compound  symmetry  system  theory  result  lab value
Ba2ZnSeO6  Fm-3m  -  MACE-MPA-0+D3(BJ) (machine-learned potential)  heat of formation -1.98 eV atom⁻¹  -
Nb2Cu  P4/nmm, tetragonal  -  MACE-MPA-0 (machine-learned potential)  volume 16.4 Å³/atom  -
strontium dialuminate (SrAl4O7)  C2/c, monoclinic  +2% biaxial strain in (001), no Poisson relaxation  r²SCAN  total (electronic + ionic) dielectric constant 7.4  -
BaBiO2I  I4mm, tetragonal  -  r²SCAN  volume 24.8 Å³/atom  BaBiO2I (Cmcm): volume = 24.69 Å³/atom (diffraction)
CsYSnCl6  P312, trigonal  -  HSE06  calculated energy gap 4.82 eV  -
RbIrS2  R-3m, rhombohedral  -  HSE06  calculated energy gap 0.00 eV  -
HfZrTiTe5S  P1  -  HSE06+D3(BJ)  volume 26.2 Å³/atom  -
L12 CrPt3  -  +1.5% biaxial strain parallel to (110)  v2-sregTM  magnetic moment per atom 0.70 Bohr magnetons per atom  unstrained CrPt3 (Cu3Au type, Pm-3m): saturation moment per atom = 0.545 μB (0 K, ordered state)
Mg2SeTe  R-3m, rhombohedral  -  WC  C13 31.07 GPa; C33 97.56 GPa; C44 38.36 GPa; Poisson's ratio (Voigt–Reuss–Hill average) 0.223; polycrystalline P-wave velocity 4.737 km/s; polycrystalline transverse sound velocity 2.827 km/s  -
SnGe4C  P3m1, trigonal  -  SCAN  volume 21.2 Å³/atom  -
Mg3Hg2O5  C2/m  -  PET-OMat-S (machine-learned potential)  volume 11.9 Å³/atom  -
InGa3P2Sb2  P-4m2, tetragonal  -1% biaxial strain parallel to (001)  GGA-PBEsol  volume 25.2 Å³/atom  -